First-principles data

r2SCAN+rVV10 gives CuNbSbSi (No. 63) a formation energy of -0.2 eV/atom.

DFT (r2SCAN) gives C3MnTa4 (No. 194) a formation energy of -0.5 eV/atom.

DFT (r2SCAN) gives Ge3WN4 (P63) a formation energy of 0.1 eV/atom.

r2SCAN+rVV10 predicts that Bi4Li2Se7 (No. 164) has a formation energy of -0.6 eV/atom.

DFT (r2SCAN) gives Ba2GeSiP4 (P1) a formation energy of -0.6 eV/atom.

r2SCAN+U gives CoCuInO4 (No. 10) a formation energy of -1.3 eV/atom.

DFT (r2SCAN) predicts that BaMg2Sc2N4 (P4/m) has a formation energy of -1.4 eV/atom.

r2SCAN+rVV10 gives CoPtGa2Te6 (P21/m) a formation energy of -0.3 eV/atom.

DFT (r2SCAN) gives BaO24Sr7Tc4Ti4 (No. 47) a formation energy of -2.9 eV/atom.

r2SCAN+rVV10 gives In3BiTe (P21/m) a formation energy of -0.1 eV/atom.

r2SCAN+rVV10 predicts that F2RuS (No. 11) has a formation energy of -1.3 eV/atom.

r2SCAN+rVV10 gives Mn3SSe2 (No. 9) a formation energy of -1.0 eV/atom.

r2SCAN+D4 gives Sb2S (P-3m1) a formation energy of -0.1 eV/atom.

DFT (r2SCAN) predicts that BaO5Zn4 (No. 29) has a formation energy of -1.8 eV/atom.

r2SCAN+rVV10 predicts that La2Mg2Te5 (No. 137) has a formation energy of -1.5 eV/atom.

r2SCAN+U gives lithium manganate(V) (No. 31) a formation energy of -2.0 eV/atom.

r2SCAN+rVV10 predicts that AlC (No. 136) has a formation energy of 0.1 eV/atom.

r2SCAN+rVV10 predicts that S5Sc2 (No. 71) has a formation energy of -1.3 eV/atom.

DFT (r2SCAN) gives Ir2Sc (No. 65) a formation energy of -0.7 eV/atom. As measured, Ir2Sc (Fd-3m) has a formation enthalpy of -198.9 kJ/mol (powder, direct synthesis calorimetry).

r2SCAN+rVV10 gives FeMgNiSe4Sn (No. 59) a formation energy of -0.6 eV/atom.

DFT (r2SCAN) gives CaSiAs2S6 (P-1) a formation energy of -0.7 eV/atom.

DFT (r2SCAN) predicts that GeIr6 (No. 12) has a formation energy of -0.1 eV/atom.

r2SCAN+U predicts that HfTi3O5 (P3) has a formation energy of -2.9 eV/atom.

r2SCAN+rVV10 gives Bi3Cu3Ni2 (No. 143) a formation energy of 0.0 eV/atom.

DFT (r2SCAN) gives Ag3GaI6 (C2) a formation energy of -0.4 eV/atom.

DFT (r2SCAN) predicts that V2ZnSn2 (Pm) has a formation energy of 0.0 eV/atom.

DFT (r2SCAN) predicts that Sr2Y2O5 (Cmcm) has a formation energy of -3.4 eV/atom.

DFT (r2SCAN) gives Al4Si3 (No. 51) a formation energy of 0.1 eV/atom.

DFT (r2SCAN) gives B3H11Li2 (No. 65) a formation energy of -0.3 eV/atom.

DFT (r2SCAN) predicts that Nb4Ge3 (Pbam) has a formation energy of -0.5 eV/atom.

DFT (r2SCAN) predicts that FeIrMn2 (No. 152) has a formation energy of -0.2 eV/atom.

r2SCAN+U gives copper metasilicate (No. 11) a formation energy of -2.2 eV/atom.